orthorhombic TaGeSi (#43) / PET-MAD-S 1.6 (machine-learned potential) / ΔE<sub>f</sub> -0.31 eV/atom
cubic beryllium iron cobalt silicide (BeFeCoSi) (#216) / rSCAN / calculated band gap 0.00 eV
LiGaSeS (P2/m), 1 + 1 superlattice / PBE+D3 / conduction-band effective mass 0.51 m0
rock salt hafnium(III) nitride (#225) / GGA-PBE / volume 11.7 Å^3/atom [experiment: volume = 11.53 Å³/atom (diffraction)]
ZnAl<sub>2</sub>S<sub>4</sub> (zinc aluminum sulfide), freestanding sheet, bilayer, parallel stacking, S over Al / PBE+D3(BJ) (remark: doubtful) / work function 3.16 eV
trigonal ordered Hf<sub>0.5</sub>Zr<sub>0.5</sub>SnS<sub>3</sub>Se (#156), periodic 1/1 multilayer / SevenNet-l3i5+D3(BJ) (machine-learned potential) / Hill shear modulus 18.32 GPa / modulus of elasticity (Hill average) 46.89 GPa / elastic constant C<sub>11</sub> 110.7 GPa / elastic constant C<sub>12</sub> 36.54 GPa / elastic constant C<sub>13</sub> 13.39 GPa / elastic constant C<sub>33</sub> 33.70 GPa
trigonal ordered ZnTe<sub>0.5</sub>Se<sub>0.5</sub> (#156) / DFT-LDA / ΔE<sub>f</sub> -0.50 eV/atom
trigonal ordered In<sub>0.5</sub>Al<sub>0.25</sub>Ga<sub>0.25</sub>S<sub>0.25</sub>Se<sub>0.75</sub> (#156), periodic 1/1 multilayer / PBE+D3(BJ) / ΔE<sub>f</sub> -0.55 eV/atom
monoclinic Pt<sub>2</sub>NiPdGe<sub>2</sub>Si<sub>2</sub> (#6), periodic 1/1 multilayer / WC / DOS near E<sub>F</sub> (about ±0.4 eV) 0.294 states/eV per atom
rhombohedral Mg<sub>3</sub>Zn<sub>3</sub>S<sub>4</sub>Se<sub>2</sub> (#146), periodic 2/2 multilayer / GGA-PBEsol / m<sub>h</sub>* (harmonic average over directions) 0.447 m0
tetragonal ordered Sn<sub>0.5</sub>Ge<sub>0.5</sub>Se<sub>0.5</sub>Te<sub>0.5</sub> (#99) / PET-OMat-S (machine-learned potential) / ΔE<sub>f</sub> -0.26 eV/atom
tetragonal Ru-Co-Ni compound Ru<sub>2</sub>Co<sub>3</sub>Ni<sub>3</sub> (#115) / PET-OMat-S (machine-learned potential) / elastic constant C<sub>44</sub> 135.3 GPa / largest normal-mode wavenumber at the simulation cell's Brillouin-zone center 235.7 cm-1
WTe<sub>2</sub> (tungsten(IV) telluride), freestanding sheet, parallel bilayer, Te-on-Te stacking / rev-vdW-DF2 / ionisation energy 4.93 eV
tetragonal Nb-Mo compound NbMo<sub>3</sub> (#123) / optB88-vdW / ΔE<sub>f</sub> -0.08 eV/atom
monoclinic YTaSiGe (#7), periodic 2/2 multilayer / r²SCAN / volume 18.4 Å^3/atom
tetragonal platinum palladium silicide (PtPdSi) (#119) / GGA-PBEsol / ΔE<sub>f</sub> -0.70 eV/atom
4H-ZnS (P63mc) / Stillinger-Weber (force field) / volume 19.7 Å^3/atom [experiment: volume = 19.81 Å³/atom (4-layer polytype, diffraction)]
Sb2Se2Te, sheet, two layers, parallel, Se over Te / PBE+D3(BJ) / calculated band gap 0.32 eV
orthorhombic ordered Ba<sub>0.5</sub>Sr<sub>0.5</sub>Cl<sub>2</sub> (#59), periodic 2/2 multilayer / DFT-LDA / B<sub>0</sub> 43 GPa
L12 Ni<sub>3</sub>Fe / GGA-PBE / volume 11.1 Å^3/atom [experiment: volume = 11.14 Å³/atom (diffraction)]
GeSb2Se4, sheet / r2SCAN+rVV10 (remark: doubtful) / CBM depth below vacuum 4.72 eV
trigonal Co-Pt-Ni-Cu compound CoPtNi<sub>4</sub>Cu<sub>2</sub> (#156), periodic 1/1 multilayer / GGA-PBEsol / ΔE<sub>f</sub> 0.07 eV/atom
alpha-FeSO4 (Cmcm) / GGA-PBE / ΔE<sub>f</sub> -1.21 eV/atom [experiment: formation enthalpy = -928.85 kJ/mol (298 K)]
PdPt (P4/mmm), 3 + 3 superlattice / GGA-PBEsol (remark: doubtful) / DOS near E<sub>F</sub> (about ±0.4 eV) 1.546 states/eV per atom